## C3 Mo2 Nb2 [No. 12], V at infinite dilution
r2SCAN results
V solution enthalpy: -1.00 eV
solution energy of V at the solubility limit: 0.02 eV
ΔV_rel(V): -2.2 Å3

## CaSiP2 [P41212]
HSE06 results
calculated direct band gap: 1.72 eV

## Ba2Bi2O5 [P21/c], against: water
G₀W₀@r2SCAN results
calculated G0W0 band gap: 3.34 eV

## yttrium borate(310) [No. 63]
r2SCAN results
surface formation energy: 0.91 J/m²

## Ru1 Zn4(121) [No. 87]
r2SCAN results
surface formation energy: 1.25 J/m²

## N8 Ti7 W1(100) [No. 225]
r2SCAN results
ΔE_F* (r2SCAN): -1.926 eV

## YAgSe2 [P212121]
r2SCAN+rVV10 results
remark: with most of the surface rearranged
elongation ratio of the Wulff shape: 1.01
equilibrium crystal shape (ECS) flatness: 1.013
surface area fraction of the dominant form on the equilibrium crystal shape: 17 %
area-weighted mean surface energy from the Wulff construction: 0.71 J/m²
energy of formation of a 5 nm nanocrystal: -1.282 eV per atom
equilibrium crystal shape (ECS) sphericity Ψ: 0.96

## Al2 B6 Sc1 [No. 191]
r2SCAN results
formation energy from the elements: -0.34 eV per atom

## B3 Pd16(310) [No. 15]
RPBE results
surface formation energy: 1.15 J/m²

## Mg3 O8 Ta2 [No. 166]
HSE06 results
calculated direct band gap: 6.09 eV
calculated Eg (with SOC): 6.00 eV

## SrLaCuS3 [Pnma]
HSE06 results
calculated E_gap: 1.97 eV
measured: SrLaCuS3 (alloy, Pnma): band gap 1.86 eV (diffuse reflectance)

## Al2 Ge2 Rb1 [No. 139]
r2SCAN results
net magnetization: 0.00 μB per atom

## Ni3Si [Pm-3m], (111) surface
r2SCAN results
ΔE_H* (r2SCAN): -1.00 eV
r²SCAN adsorption energy of OH: -0.40 eV
E_ads(H) − E_ads(OH) (r²SCAN): -0.61 eV

## Ag2FeSnSe4 [Pmn21]
r2SCAN results
net magnetization: 0.00 μB per atom

## In1 Mo6 S4 Se4(100) [No. 1]
r2SCAN results
surface formation energy: 0.39 J/m²

## YMn2B6 [Immm], no spin
r2SCAN results
crystal density: 5.50 g/cc
E_coh per atom: 5.80 eV per atom
DOS at the Fermi level: 0.576 per eV per atom

## Bi2 S3 Sb2 [No. 166]
r2SCAN+rVV10 results
remark: without spin-orbit coupling
calculated E_gap: 0.00 eV

## Ba1 O8 Sr2 V2 [No. 166]
r2SCAN+U results
bulk modulus B0: 87 GPa

## Ba2PdCu [R3m]
r2SCAN results
volume per atom: 37.1 Å3/atom

## Al1 In2 P3 [No. 119]
the study of doping limits (r2SCAN, against HSE06's band edges) results
n-type doping limit below the CBM: -0.31 eV
p-type pinning level E_pin − E_VBM: -0.21 eV

## Cu1 Eu1 Ga2 [No. 63]
r2SCAN+rVV10 results
formation energy from the elements: -0.47 eV per atom

## Hf1 N5 Y4 [No. 71]
r2SCAN results
crystal density: 7.22 g/cc
energy relative to the most stable decomposition products: 21 meV per atom
E_coh per atom: 6.64 eV per atom
DOS at the Fermi level: 0.14 per eV per atom

## Au2 Ba1 Pd3 [No. 65]
r2SCAN results
formation energy from the elements: -0.52 eV per atom

## Al1 Ga3 O6 [No. 2]
r2SCAN for the defects, against the other code's G0W0 band edges results
n-type Fermi-level limit below the G₀W₀ conduction band edge: -0.10 eV

## Fe1 O6 Sb1 Zn2 [No. 146]
HSE06 results
maximum local magnetic moment: 4.04 μ_B
saturation magnetisation μ_0M_s: 0.00 T
magnetic energy difference ΔE = E_other − EFM (lowest-energy other order): -9 meV per magnetic atom

## Fe5Ni7 [C2/m]
r2SCAN results
formation energy from the elements: -0.07 eV per atom

## Bi31CrO32Se16 [Cmm2], (001) surface, another cut
r2SCAN results
remark: may be polar
surface formation energy: 1.14 J/m²

## Zr3GeN [Cmcm], (131) surface
r2SCAN results
surface formation energy: 1.92 J/m²

## Ba18 Cd1 O54 Sr35 [No. 1]
HSE06 results
calculated E_gap: 4.17 eV

## ScPtSi [Pnma], (101) surface
RPBE results
RPBE ΔE_ads(*H): -0.40 eV
RPBE ΔE_ads(*S): -1.89 eV
ΔE_H* − ΔE_S* (RPBE): 1.49 eV

## LiBi3S5 [C2/m]
r2SCAN+rVV10 results
modulus of rigidity (G): 23 GPa
modulus of elasticity: 60 GPa

## Hf1 N4 Zr4 [No. 87]
r2SCAN results
elongation ratio of the Wulff shape: 1
equilibrium crystal shape (ECS) flatness: 1.09
surface area fraction of the dominant form on the equilibrium crystal shape: 61 %
area-weighted mean surface energy from the Wulff construction: 1.677 J/m²
energy of formation of a 5 nm nanocrystal: -1.540 eV per atom
equilibrium crystal shape (ECS) sphericity Ψ: 0.83